In experiments on BaGe7P12 (R-3), the band gap is 1.6 eV (powder, diffuse reflectance). According to HSE06 hybrid DFT, BaGe7P12 (space group R-3) has a theoretical band gap of 1.62 eV.

Experiment gives MgTiO3 (R-3) a band gap of 3.7 eV (298 K). At the GW (G0W0 from r²SCAN) level, LiNbO3-type MgTiO3 shows a theoretical band gap of 5.67 eV.

According to GW (G0W0 from r²SCAN), Sr3MgNb2O9 (space group P-3m1) has a theoretical band gap of 4.84 eV.

According to HSE06 hybrid DFT, Ce4Rh4Si3 (space group C2/c) has a theoretical band gap of 0.00 eV.

According to r²SCAN+rVV10, Cs2YGaCl6 (space group P21/c) has a theoretical band gap of 3.84 eV.

When PdS2 (Pbca) is measured, the band gap is 0.7 eV. According to HSE06 hybrid DFT, PdS2 (space group C2/m) has a theoretical band gap of 0.86 eV.

At the HSE06 hybrid DFT level, CsTl3In2Cl6 (space group C2/m) shows a theoretical band gap of 3.08 eV.

According to r²SCAN+U, FrRa2Co2F9 (space group R3m) has a theoretical band gap of 4.03 eV.

According to HSE06 hybrid DFT, LiRhCl4 (space group P2/m) has a theoretical band gap of 2.73 eV.

At the r²SCAN+rVV10 level, Tl2SrSe2 (space group R-3m) shows a theoretical band gap of 1.60 eV.

At the HSE06 hybrid DFT level, RbInO (space group Cmcm) shows a theoretical band gap of 0.00 eV.

At the HSE06 hybrid DFT level, Ba2Pa2O7 (space group Imma) shows a theoretical band gap of 4.81 eV.

According to HSE06 hybrid DFT, K3NaOs2O8 (space group P-3m1) has a theoretical band gap of 2.45 eV.

According to HSE06 hybrid DFT, Al2S2BrCl (space group Cm) has a theoretical band gap of 4.41 eV.

At the HSE06 hybrid DFT level, BaCaBiBr (space group R-3m) shows a theoretical band gap of 2.46 eV.

According to HSE06 hybrid DFT, CaB2S4 (space group Cccm) has a theoretical band gap of 3.26 eV.